DFT results

- B31 nickel monosilicide, -0.5% biaxial strain parallel to (001): r2SCAN lattice parameter along the a axis 5.117 Å, lattice parameter b 3.293 Å, lattice parameter c 5.617 Å, mass per unit volume 6.090 g/cm^3, nearest-neighbor distance averaged over all atoms 2.261 Å, minimum first-shell coordination distance d_min of Ni 2.261 Å; vs experiment: NiSi (Pnma): a = 5.186, b = 3.331, c = 5.625 Å (powder X-ray diffraction, on the paper's own axes); unstrained NiSi (Pnma): density = 5.93 g/cm³
- ordered Sn0.5Si0.5O2 (space group #3): PBEsol lattice parameter along the a axis 5.752 Å, lattice parameter b 4.985 Å, lattice parameter c 9.319 Å, mass per unit volume 3.931 g/cm^3, nearest-neighbor distance averaged over all atoms 1.716 Å, lattice parameter β (conventional cell) 91.78 deg
- Pb3Zr2TiO9 (space group #38), -0.5% biaxial strain parallel to (001): PBE lattice parameter along the a axis 4.072 Å, lattice parameter b 5.790 Å, lattice parameter c 18.01 Å, mass per unit volume 7.790 g/cm^3, nearest-neighbor distance averaged over all atoms 2.062 Å, minimum first-shell coordination distance d_min of Zr 1.993 Å
- ordered Hf0.5Zr0.5C (space group #166): PBE lattice parameter along the a axis 3.309 Å, lattice parameter c 16.20 Å, mass per unit volume 9.525 g/cm^3, nearest-neighbor distance averaged over all atoms 2.334 Å, minimum first-shell coordination distance d_min of C 2.328 Å, largest C–ligand distance in the first coordination shell 2.351 Å
- SbVNbO6 (space group #2): PBE+U lattice parameter along the a axis 4.927 Å, lattice parameter b 5.568 Å, lattice parameter c 8.687 Å
- Nb2AlC MAX phase: PBEsol lattice parameter along the a axis 3.090 Å, lattice parameter c 13.84 Å, mass per unit volume 6.522 g/cm^3, nearest-neighbor distance averaged over all atoms 2.340 Å, minimum first-shell coordination distance d_min of Nb 2.168 Å, largest Nb–ligand distance in the first coordination shell 2.168 Å; vs experiment: a = 3.107, c = 13.888 Å (polycrystal, aluminium-poor samples), density = 6.44 g/cm³ (ceramic)
- MgZn2O3 (space group #44), +2% biaxial strain parallel to (001): PBE lattice parameter along the a axis 3.343 Å, lattice parameter b 9.995 Å, lattice parameter c 4.458 Å, mass per unit volume 4.527 g/cm^3, nearest-neighbor distance averaged over all atoms 1.998 Å, minimum first-shell coordination distance d_min of Mg 1.988 Å
- ordered Hf0.75Zr0.25O2 (space group #121), ε_[001] = -1%, uniaxial: PBEsol lattice parameter along the a axis 5.041 Å, lattice parameter c 10.18 Å, mass per unit volume 9.686 g/cm^3, nearest-neighbor distance averaged over all atoms 2.063 Å, minimum first-shell coordination distance d_min of Hf 2.059 Å, largest Hf–ligand distance in the first coordination shell 2.064 Å
- In4PAsSb2 (space group #160), +2% biaxial strain parallel to (0001): PBEsol lattice parameter along the a axis 4.508 Å, lattice parameter c 42.94 Å, mass per unit volume 5.331 g/cm^3, nearest-neighbor distance averaged over all atoms 2.671 Å, minimum first-shell coordination distance d_min of In 2.552 Å, largest In–ligand distance in the first coordination shell 2.827 Å
- Ge2Ga2Te5 (space group #164): rev-vdW-DF2 lattice parameter along the a axis 4.122 Å, lattice parameter c 16.61 Å, mass per unit volume 6.268 g/cm^3, nearest-neighbor distance averaged over all atoms 2.841 Å
- BiScO3 (bismuth scandate) (space group #99), under 8 GPa: PBEsol lattice parameter along the a axis 3.794 Å, lattice parameter c 4.557 Å, mass per unit volume 7.644 g/cm^3, nearest-neighbor distance averaged over all atoms 2.036 Å, minimum first-shell coordination distance d_min of Sc 1.925 Å, largest Sc–ligand distance in the first coordination shell 2.010 Å
- NaAg2Br2I (space group #156), +1% biaxial strain parallel to (11-20): PBEsol lattice parameter along the a axis 4.229 Å, lattice parameter c 10.08 Å, mass per unit volume 5.651 g/cm^3, nearest-neighbor distance averaged over all atoms 2.884 Å, minimum first-shell coordination distance d_min of Na 2.934 Å, largest Na–ligand distance in the first coordination shell 3.220 Å
- ZnS (space group P3m1), +0.8% uniaxial strain along [1-100]: r2SCAN lattice parameter along the a axis 3.829 Å, lattice parameter c 31.07 Å, mass per unit volume 4.123 g/cm^3, nearest-neighbor distance averaged over all atoms 2.334 Å, minimum first-shell coordination distance d_min of S 2.333 Å, largest S–ligand distance in the first coordination shell 2.341 Å; vs experiment: unstrained ZnS (phase not stated): density = 4.04 g/cm³
- Sr2ZrHfS6 (space group P-3m1), at 4.5 GPa: PBEsol lattice parameter along the a axis 6.467 Å, lattice parameter c 5.945 Å, mass per unit volume 4.914 g/cm^3, nearest-neighbor distance averaged over all atoms 2.637 Å, average Hf-site bond length (6 nearest neighbors) 2.484 Å
- GaAlB2N4 (space group P-6m2), at 1 GPa: PBE+D3(BJ) lattice parameter along the a axis 2.905 Å, lattice parameter c 12.04 Å, mass per unit volume 3.289 g/cm^3, nearest-neighbor distance averaged over all atoms 1.677 Å, minimum first-shell coordination distance d_min of Al 1.677 Å, largest Al–ligand distance in the first coordination shell 1.677 Å
- LaYPt4Ga4 (space group #99), under 4 GPa: PBEsol lattice parameter along the a axis 4.113 Å, lattice parameter c 10.62 Å, mass per unit volume 11.89 g/cm^3, nearest-neighbor distance averaged over all atoms 2.599 Å, minimum first-shell coordination distance d_min of Pt 2.391 Å, largest Pt–ligand distance in the first coordination shell 2.533 Å
- ordered Ga0.5Al0.5As (space group #156), +1.5% biaxial strain parallel to (0001): PBEsol lattice parameter along the a axis 4.070 Å, lattice parameter c 19.68 Å, mass per unit volume 4.350 g/cm^3, nearest-neighbor distance averaged over all atoms 2.475 Å, minimum first-shell coordination distance d_min of As 2.472 Å, largest As–ligand distance in the first coordination shell 2.488 Å
- Cd2ZnS3 (space group #5), +1% biaxial strain parallel to (001): PBEsol lattice parameter along the a axis 12.81 Å, lattice parameter b 5.706 Å, lattice parameter c 7.961 Å, mass per unit volume 4.683 g/cm^3, nearest-neighbor distance averaged over all atoms 2.398 Å, minimum first-shell coordination distance d_min of S 2.338 Å
- Pb3C2Ge (space group #156), +1.5% biaxial strain parallel to (0001): PBE lattice parameter along the a axis 4.045 Å, lattice parameter c 10.21 Å, mass per unit volume 8.239 g/cm^3, nearest-neighbor distance averaged over all atoms 2.404 Å, minimum first-shell coordination distance d_min of C 2.295 Å, largest C–ligand distance in the first coordination shell 2.439 Å
- ScInAl2N4 (space group #82), -3% biaxial strain parallel to (001): PBEsol lattice parameter along the a axis 4.546 Å, lattice parameter c 9.433 Å, mass per unit volume 4.595 g/cm^3, nearest-neighbor distance averaged over all atoms 1.945 Å, minimum first-shell coordination distance d_min of In 2.141 Å, largest In–ligand distance in the first coordination shell 2.141 Å
- HfZr2TiO8 (space group #21), -2% biaxial strain parallel to (001): PBEsol lattice parameter along the a axis 5.449 Å, lattice parameter b 10.18 Å, lattice parameter c 5.703 Å, mass per unit volume 5.635 g/cm^3, nearest-neighbor distance averaged over all atoms 1.999 Å, minimum first-shell coordination distance d_min of Ti 1.956 Å
- gamma-Si3N4 (space group Fd-3m), at 6 GPa: PBEsol lattice parameter along the a axis 7.698 Å, mass per unit volume 4.085 g/cm^3, nearest-neighbor distance averaged over all atoms 1.795 Å; vs experiment: Si3N4 (cubic spinel (c-Si3N4), Fd-3m) at ambient pressure: a = 7.735 Å (300 K, synchrotron x-ray powder diffraction); Si3N4 (γ (cubic spinel), Fd-3m) at ambient pressure: density = 4.012 g/cm³ (polycrystal)
- Sr2TiSnO6 (space group #87): PBEsol lattice parameter along the a axis 5.585 Å, lattice parameter c 8.030 Å, mass per unit volume 5.806 g/cm^3, nearest-neighbor distance averaged over all atoms 2.092 Å, minimum first-shell coordination distance d_min of Sn 2.053 Å, largest Sn–ligand distance in the first coordination shell 2.057 Å
- SrSnHf2O6 (space group P4/mmm), at 2 GPa: PBEsol lattice parameter along the a axis 4.098 Å, lattice parameter c 8.200 Å, mass per unit volume 7.952 g/cm^3, nearest-neighbor distance averaged over all atoms 2.216 Å
- ilmenite zinc metastannate: PBEsol lattice parameter along the a axis 5.312 Å, lattice parameter c 14.04 Å; vs experiment: a = 5.284, c = 14.091 Å (powder, X-ray diffraction)
- Pt3S4Se2 (space group P-3m1): rVV10 lattice parameter along the a axis 3.686 Å, lattice parameter c 15.35 Å, mass per unit volume 8.014 g/cm^3, nearest-neighbor distance averaged over all atoms 2.472 Å, minimum first-shell coordination distance d_min of S 2.448 Å, largest S–ligand distance in the first coordination shell 2.459 Å
- ordered SnS0.2Te0.8 (space group #139): PBE lattice parameter along the a axis 4.466 Å, lattice parameter c 31.50 Å, mass per unit volume 6.006 g/cm^3, nearest-neighbor distance averaged over all atoms 3.066 Å, minimum first-shell coordination distance d_min of Te 3.136 Å, largest Te–ligand distance in the first coordination shell 3.350 Å
- TaCr4C5 (space group #166), FM ordering: PBEsol lattice parameter along the a axis 2.962 Å, lattice parameter c 35.13 Å, mass per unit volume 8.380 g/cm^3, nearest-neighbor distance averaged over all atoms 2.049 Å
- CdZn5O6 (space group #156): PBE lattice parameter along the a axis 3.331 Å, lattice parameter c 16.36 Å, mass per unit volume 5.652 g/cm^3, nearest-neighbor distance averaged over all atoms 2.013 Å
- SnGe (space group P3m1): r2SCAN lattice parameter along the a axis 4.325 Å, lattice parameter c 14.27 Å, mass per unit volume 5.498 g/cm^3, nearest-neighbor distance averaged over all atoms 2.634 Å, minimum distance from Sn to any other atom 2.629 Å
- PtCoO2 (space group #166), under 6 GPa: PBEsol lattice parameter along the a axis 2.782 Å, lattice parameter c 17.67 Å, mass per unit volume 12.03 g/cm^3, nearest-neighbor distance averaged over all atoms 1.900 Å, minimum first-shell coordination distance d_min of Co 1.874 Å, largest Co–ligand distance in the first coordination shell 1.874 Å; vs experiment: PtCoO2 (delafossite, R-3m) at ambient pressure: a = 2.82, c = 17.8 Å
- Sn5Ge (space group #22), -1% biaxial strain parallel to (001): PBEsol lattice parameter along the a axis 3.083 Å, lattice parameter b 7.979 Å, lattice parameter c 24.51 Å, mass per unit volume 7.338 g/cm^3, nearest-neighbor distance averaged over all atoms 2.920 Å, minimum first-shell coordination distance d_min of Ge 2.833 Å